MoAl3 intermetallic (P6_3/mmc, No. 194)
functional: DFT (r2SCAN)
average volume per atom: 14.9 Å3/atom
measured: MoAl3 (Cm): volume 15.11 Å³/atom (diffraction)

Al7As5Sb2 (R3m, No. 160)
functional: PET-OMat-S (machine-learned potential)
average volume per atom: 25.4 Å3/atom